Calculated properties

mTASK run on Hf3V3C5N (space group P4/mmm, no. 123) (remark: doubtful) finished: magnetization M = 0.24 μB per atom
HSE06 run on Ba2CuAuO4 (space group P4/mmm, no. 123), -2% biaxial strain in the (100) plane (remark: doubtful: the cells may be in different spin or electronic states, so their differences needn't come from the stated change) finished: magnetization M = 0.05 μB per atom
PBEsol+SOC run on Eu2O2Se (space group P-3m1, no. 164), -3% uniaxial strain along [11-20] finished: magnetization M = 2.39 μB per atom
SCAN run on SrPbFeNbO6 (space group F-43m, no. 216) (remark: not the ground state) finished: magnetization M = 0.50 μB per atom
LDA run on NbCo5 (space group Cmmm, no. 65) finished: magnetization M = 0.76 μB per atom
r2SCAN run on Hf2Mn3Fe (space group R-3m, no. 166), +1% uniaxial strain along [0001] finished: magnetization M = 0.91 μB per atom
vdW-DF2 run on Ti2PdAg (space group Fm-3m, no. 225), on the lattice of Sc2PdAg finished: magnetization M = 0.59 μB per atom
r2SCAN run on W3Mn (space group Fm-3m, no. 225) finished: magnetization M = 0.45 μB per atom
HSE06 run on CoMoN2 (space group P63mc) finished: magnetization M = 0.72 μB per atom
PBEsol run on Hf2FeCoAl8 (space group I4/mmm, no. 139) finished: magnetization M = 0.08 μB per atom
PBEsol run on HfVNi2Ge4 (space group P4mm, no. 99), on the lattice of HfTiNi2Ge4 finished: magnetization M = 0.12 μB per atom
AM05+U+SOC run on CaEuPdPtGe6 (space group Amm2) finished: magnetization M = 0.69 μB per atom
vdW-DF2 run on EuMn2Sb2 (space group P3m1, no. 156) finished: magnetization M = 1.40 μB per atom
WC run on Zr2VIn3 (space group R-3m, no. 166) finished: magnetization M = 0.17 μB per atom
HISS run on GdCo2IrPt2 (space group Imma, no. 74) finished: magnetization M = 2.04 μB per atom
TASK run on MnIn2S2Se2 (space group P1) finished: magnetization M = 0.71 μB per atom
r2SCAN run on TiV (space group Cmmm, no. 65), on the lattice of TiNb finished: magnetization M = 1.47 μB per atom
MS1 run on YTiPdCu (space group F-43m, no. 216) finished: magnetization M = 0.18 μB per atom
PBEsol+SOC run on Fe3Ge (space group Fm-3m), +1.2% uniaxial strain along [111] finished: magnetization M = 1.43 μB per atom [observed: unstrained Fe3Ge (Fm-3m): saturation moment per atom = 1.323 μB (saturation magnetisation)]
AM05 run on SbFeO3 (space group Pm, no. 6) (remark: not the ground state) finished: magnetization M = 1.00 μB per atom
HSE06 run on MoF2Cl2 (space group P2/c), at 4.5 GPa finished: magnetization M = 0.40 μB per atom
r2SCAN run on Ni5Cu (space group P4/mmm, no. 123) finished: magnetization M = 0.59 μB per atom
r2SCAN run on Ti3Fe6InGa2 (space group Immm, no. 71) (remark: doubtful) finished: magnetization M = 0.91 μB per atom
HSEsol run on WVS3Se (space group P3m1, no. 156) finished: magnetization M = 0.17 μB per atom
PBEsol run on CrGeF6 (space group R-3, no. 148) finished: magnetization M = 0.50 μB per atom
r2SCAN run on PdNi2Al (space group P4/mmm, no. 123) finished: magnetization M = 0.21 μB per atom
PBEsol+SOC run on CePdBi (space group P6_3/mmc, no. 194), on the lattice of CePdSb finished: magnetization M = 0.32 μB per atom
HSE06 run on Sr2TiRuO6 (space group I4/m) finished: magnetization M = 0.20 μB per atom
r2SCAN+SOC run on ScCo2Al (space group Fm-3m, no. 225), on the lattice of ScCo2Sn finished: magnetization M = 0.01 μB per atom
vdW-DF2 run on MnPd5 (space group P-62m, no. 189), +2.25% shear strain between [1-100] and [11-20] (remark: not the ground state) finished: magnetization M = 0.85 μB per atom
r2SCAN run on L12 MnZn3 (remark: not the ground state) finished: magnetization M = 0.81 μB per atom
BEEF-vdW run on triclinic CuWO4 (space group P-1) (remark: not the ground state) finished: magnetization M = 0.17 μB per atom